At the r2SCAN meta-GGA level, double perovskite Ba2YBiO6 shows a bulk modulus of 128 GPa. At the r2SCAN meta-GGA level, Ca2ZnGe2O7 (P-421m) shows a bulk modulus of 89 GPa. Experimentally, Ge2Sb2Te5 (P-3m1) has a bulk modulus of 44 GPa (trigonal, Birch-Murnaghan fit). According to r2SCAN+rVV10, hexagonal Ge2Sb2Te5 (#164) has a bulk modulus of 35 GPa. According to r2SCAN+rVV10, Ba(SCN)Cl·H2O (#62) has a bulk modulus of 28 GPa. According to r2SCAN+rVV10, anti-K2NiF4-type Ba4Sb2O has a bulk modulus of 40 GPa. In experiments on SrTiO3 (Pm-3m), the bulk modulus is 183 GPa (cubic, polycrystal, 293 K, isotropic average from single-crystal data). At the r2SCAN meta-GGA level, cubic SrTiO3 (Pm-3m) shows a bulk modulus of 190 GPa. According to r2SCAN meta-GGA, M-Nb2O5 has a bulk modulus of 173 GPa. According to r2SCAN meta-GGA, tetragonal perovskite SrHfO3 has a bulk modulus of 163 GPa. At the r2SCAN meta-GGA level, Pd8Se (I4/mmm) shows a bulk modulus of 169 GPa. At the r2SCAN meta-GGA level, InVO2(SeO3)2 (#6) shows a bulk modulus of 37 GPa. According to r2SCAN meta-GGA, pyrochlore Bi2Sn2O7 has a bulk modulus of 176 GPa. According to r2SCAN meta-GGA, TlAlO2 (Fd-3m) has a bulk modulus of 107 GPa. At the r2SCAN meta-GGA level, La5Ti2O12 (C2/m) (remark: In frozen waves, with the same functional and other k-points, the mode nearest to the one at 22 cm⁻¹ lies at 4, so that frequency is doubtful) shows a bulk modulus of 138 GPa. According to r2SCAN meta-GGA, tetragonal TaO(PO4) has a bulk modulus of 101 GPa. When BaTiO3 (Amm2) is measured, the bulk modulus is 116 GPa (orthorhombic perovskite, 225 K, high-pressure neutron powder diffraction). At the r2SCAN meta-GGA level, BaTiO3 (#38) shows a bulk modulus of 111 GPa. At the r2SCAN meta-GGA level, hexagonal BaVS3 (#194) shows a bulk modulus of 50 GPa. According to r2SCAN meta-GGA, TiW3N4 (#221) has a bulk modulus of 359 GPa. According to r2SCAN+U, V2O(PO4) (I41/amd) (remark: In frozen waves, with the same functional and other k-points, the mode nearest to the one at 139i cm⁻¹ lies at 50i, so that frequency is doubtful; In frozen waves, with the same functional and other k-points, the mode nearest to the one at 231 cm⁻¹ lies at 216, so that frequency is doubtful) has a bulk modulus of 173 GPa. According to r2SCAN meta-GGA, Ag2PtF6 (#136) has a bulk modulus of 50 GPa. According to r2SCAN+rVV10, CaMnSb2 (#129) (remark: In frozen waves, with the same functional and other k-points, the mode nearest to the one at 125i cm⁻¹ lies at 73i, so that frequency is doubtful) has a bulk modulus of 43 GPa. According to r2SCAN meta-GGA, La3TiAs5 (#193) (remark: In frozen waves, with the same functional and other k-points, the mode nearest to the one at 42i cm⁻¹ lies at 66i, so that frequency is doubtful; In frozen waves, with the same functional and other k-points, the mode nearest to the one at 71 cm⁻¹ lies at 82, so that frequency is doubtful) has a bulk modulus of 74 GPa. At the r2SCAN+U level, CrNbF6 (I4/mmm) shows a bulk modulus of 53 GPa. Measurements on WO3 (P21/c) find a bulk modulus of 27 GPa. According to r2SCAN meta-GGA, WO3 (#193) has a bulk modulus of 140 GPa. At the r2SCAN+rVV10 level, NdTeO3Br (#129) shows a bulk modulus of 42 GPa. At the r2SCAN meta-GGA level, Ag2P3O9 (P63/mcm) (remark: In frozen waves, with the same functional and other k-points, the mode nearest to the one at 81i cm⁻¹ lies at 66i, so that frequency is doubtful; In frozen waves, with the same functional and other k-points, the mode nearest to the one at 33i cm⁻¹ lies at 23i, so that frequency is doubtful) shows a bulk modulus of 78 GPa. At the r2SCAN meta-GGA level, Y3TaO7 (Cmcm) shows a bulk modulus of 172 GPa. At the r2SCAN meta-GGA level, Ti2Ni-type Hf2Co shows a bulk modulus of 141 GPa. At the r2SCAN meta-GGA level, Yb4Mg3H14 (#189) shows a bulk modulus of 57 GPa. According to r2SCAN+U, TaWO5 (#15) has a bulk modulus of 218 GPa. At the r2SCAN meta-GGA level, Sc6IrTe2 (#189) shows a bulk modulus of 78 GPa. At the r2SCAN meta-GGA level, N2H9InP2O8 (Fdd2) shows a bulk modulus of 82 GPa. According to r2SCAN meta-GGA, Ag2SeF6 (#12) has a bulk modulus of 29 GPa.